First-principles data

Compound  Symmetry  Method  Incompressibility [GPa]  experiment
pyrochlore yttrium dititanate  -  r2SCAN+rVV10  207  bulk modulus 170.7 GPa (single crystal, resonant ultrasound spectroscopy)
C4GaTi8  I4/m  DFT-r2SCAN  152  -
AsOPr  Imm2  DFT-r2SCAN  85  -
BaCuS3  P21  DFT-r2SCAN  44  -